- Zn2Cu2MgSr (space group P-3m1): r2SCAN V/N 19 Å³/atom
- MnP-type NiSi (space group Pnma): PBEsol V/N 12 Å³/atom [experiment: volume 12.09 Å³/atom (diffraction)]
- GaNi2Sc2Si (space group C2/m): HSE06 V/N 15 Å³/atom
- InRbSeS (space group P2/m): HSE06 V/N 27 Å³/atom
- GaRu2V2 (space group Cmcm): PBEsol V/N 13 Å³/atom
- Sc3ZnC (space group Cmcm): PET-MAD-S 1.6 (machine-learned potential) V/N 18 Å³/atom
- KAsF6 (space group R-3m): PET-MAD-S 1.6 (machine-learned potential) V/N 14 Å³/atom [experiment: volume 14.11 Å³/atom (diffraction)]
- alpha-Ta2C (space group P-3m1): PBEsol V/N 14 Å³/atom [experiment: volume 13.77 Å³/atom (293 K, diffraction)]
- Sc6Mg2N (space group Fm-3m): PBEsol V/N 21 Å³/atom
- hexagonal C40 TiSi2: HSE06 V/N 14 Å³/atom [experiment: TiSi2 (Fddd): volume 14.14 Å³/atom (diffraction)]
- Ca2SrPSb (space group P4mm): PBEsol V/N 34 Å³/atom
- NbMoCr3C2 (space group Cm): r2SCAN V/N 11 Å³/atom
- Hg3Mg2CaO6 (space group C2/m): r2SCAN V/N 15 Å³/atom
- NbHf3CN2 (space group I4mm): MACE-MPA-0 (machine-learned potential) V/N 13 Å³/atom
- GaInS2Se (space group Cm): HSE06 V/N 26 Å³/atom
- SnZnNa2SSe3 (space group Cm): PBEsol V/N 25 Å³/atom